Simulation summary

When cubic Cs2RbRhCl6 in No. 225 (shear strain of +3% between the [110] and [001] directions) is calculated with PBEsol, the lowest optical phonon at the zone centre (negative if imaginary) is -26.10 cm⁻¹, the mean electronic relative permittivity is 3.172 and the long-wavelength refractive index (mean over directions) is 1.781.

We ran LDA on rhombohedral RbIO3 in No. 160 (keeping the CsIO3 lattice) and found that its theoretical smallest direct gap is 1.569 eV. Experimentally, unstrained RbIO3 (R3m) has a band gap of 4.0 eV (powder).

When rhombohedral TlRhF6 in No. 148 is calculated with r2SCAN, the volume is 14 Å³/atom.

We ran LDA on 1T-VTe2 in No. 164 (-3% (0001) biaxial strain) (remark: doubtful) and found that its energy relative to the unstrained cell is 14.26 meV/atom and its mean in-plane stress, positive in tension is -3.119 GPa.

We ran HSEsol on rhombohedral Na2TaBiO6 in No. 146 and found that its theoretical smallest direct gap is 3.037 eV.

When HfTi2SiC4 in P3m1 is calculated with TM, the theoretical smallest direct gap is 0.934 eV.

We ran LDA (VWN) on monoclinic Ba2SrPbSe4 in No. 10 (+2.25% (001) biaxial strain) and found that its theoretical band gap is 2.0 eV.

We ran r2SCAN on hexagonal TiRhP in No. 189 and found that its volume is 14 Å³/atom.

We ran r2SCAN on trigonal Cd2OS in No. 156 (external pressure of 1 GPa) and found that its lattice constant a is 3.841 Å, its lattice constant c is 6.332 Å, its density is 5.602 g/cm³ and its mean distance to the nearest neighbour is 2.276 Å.

When orthorhombic ZrSi2 in No. 63 is calculated with PBEsol, the lowest optical phonon at the zone centre (negative if imaginary) is 158.1 cm⁻¹.

When tetragonal ordered AlAs0.25Sb0.75 in No. 121 is calculated with r2SCAN, the density is 4.110 g/cm³, the mean distance to the nearest neighbour is 2.557 Å, the lattice constant a is 6.053 Å, the lattice constant c is 12.09 Å and the mean distance from Al to its 4 nearest neighbours is 2.622 Å.

When trigonal ordered Ga0.5Al0.5P in No. 156 (shear strain of +1.2% between the [1-100] and [0001] directions) is calculated with GFN1-xTB (tight binding), the energy relative to the unstrained cell is 0.301 meV/atom and the shear stress is 0.373 GPa.

When tetragonal ScZrTaO6 in No. 102 (+1.2% (001) biaxial strain) is calculated with PBEsol (remark: without LO-TO splitting), the highest zone-center phonon frequency is 798 cm-1.

We ran HSE06 on tetragonal Ru3Zn in No. 123 (keeping the Co3Zn lattice) and found that its density of states within about 0.2 eV of the Fermi level is 0.755 states/eV per atom and its mean Fermi velocity is 5.659 10⁵ m/s.

When CsGaS2-mC16 is calculated with MACE-MPA-0 (machine-learned potential), the volume is 33 Å³/atom. In the lab, it shows a volume of 30.83 Å³/atom (diffraction).

When triclinic Nb2TiSnS8 in No. 2 is calculated with r2SCAN+D3(BJ), the density is 4.065 g/cm³, the mean distance to the nearest neighbour is 2.465 Å, the lattice constant a is 6.730 Å, the lattice constant b is 6.763 Å, the lattice constant c is 7.028 Å and the mean distance from Sn to its 6 nearest neighbours is 2.563 Å.

We ran r2SCAN on HfPdSi in P-6m2 and found that its density of states within about 0.4 eV of the Fermi level is 0.364 states/eV per atom, its Drude plasma energy (mean over directions) is 4.789 eV, its Drude plasma energy (in the basal plane) is 4.004 eV, its Drude plasma energy (along c) is 6.061 eV, its resistivity times mean free path, ρλ (mean over directions) is 14.47 10⁻¹⁶ Ω m² and its resistivity times mean free path, ρλ (in the basal plane) is 19.13 10⁻¹⁶ Ω m².

When GeS2 in Ibam is calculated with r2SCAN0, the theoretical smallest direct gap is 4.107 eV.

We ran HISS on tetragonal MnTlAl2 in No. 139 (remark: not the ground state) and found that its volume is 19 Å³/atom.

When tetragonal Ni2Ag2Zn in No. 139 is calculated with HSE06, the lowest optical phonon at the zone centre (negative if imaginary) is 88.79 cm⁻¹.

When monoclinic In3AlSb3As in No. 8 (-1% uniaxial deformation along [100]) is calculated with HSE06, the theoretical band gap is 0.5 eV.

We ran PBEsol on trigonal CsNaZrF6 in No. 149 and found that its volume is 21 Å³/atom.

We ran r2SCAN+D3(BJ) on HfZrTi2S8 in P3m1 (-1% uniaxial strain along [11-20]) and found that its volume is 21 Å³/atom.

We ran PBEsol on tetragonal Ca6Mg3CdAl2 in No. 107 and found that its longitudinal speed of sound in a polycrystal is 4.739 km/s, its transverse speed of sound in a polycrystal is 2.641 km/s and its elastic Debye temperature is 289.6 K.

We ran r2SCAN on orthorhombic TiRh2 in No. 65 (ε_biax = +1% in the (001) plane, all other strains zero) and found that its lowest optical phonon at the zone centre (negative if imaginary) is 93.81 cm⁻¹.

We ran r2SCAN on rhombohedral Lu2In2GaN5 in No. 166 and found that its lattice constant a is 3.290 Å, its lattice constant c is 39.25 Å, its density is 9.739 g/cm³ and its mean distance to the nearest neighbour is 2.296 Å.

When BaLuPd2Ga2 in P-3m1 is calculated with optB88-vdW, the density of states within about 0.2 eV of the Fermi level is 0.702 states/eV per atom.

We ran PET-OMAD-S (machine-learned potential) on orthorhombic TiSn3O8 in No. 21 and found that its volume is 13 Å³/atom.

When rhombohedral MgGeN2 in No. 160 (+3% (10-10) biaxial strain) is calculated with PBEsol on HSE06 bands+SOC, the electron mobility at 300 K (mean over directions) is 679.7 cm²/(V s), the electron mobility at 300 K (in the strained plane, on average) is 665.3 cm²/(V s), the electron mobility at 300 K (normal to the strained plane) is 708.6 cm²/(V s), the hole mobility at 300 K (mean over directions) is 15.45 cm²/(V s), the hole mobility at 300 K (in the strained plane, on average) is 4.481 cm²/(V s) and the hole mobility at 300 K (normal to the strained plane) is 37.40 cm²/(V s).

We ran r2SCAN+SOC on monoclinic Ti2TaW5 in No. 12 (+4.5% (001) biaxial strain) and found that its volume is 17 Å³/atom.

We ran WC on rhombohedral B2AsSb in No. 160 (+2.4% (0001) biaxial strain) and found that its energy relative to the unstrained cell is 16.36 meV/atom and its mean in-plane stress, positive in tension is 6.459 GPa.

When LiAgPb2I6 in R3 is calculated with PBE0-1/3, the theoretical smallest direct gap is 4.288 eV.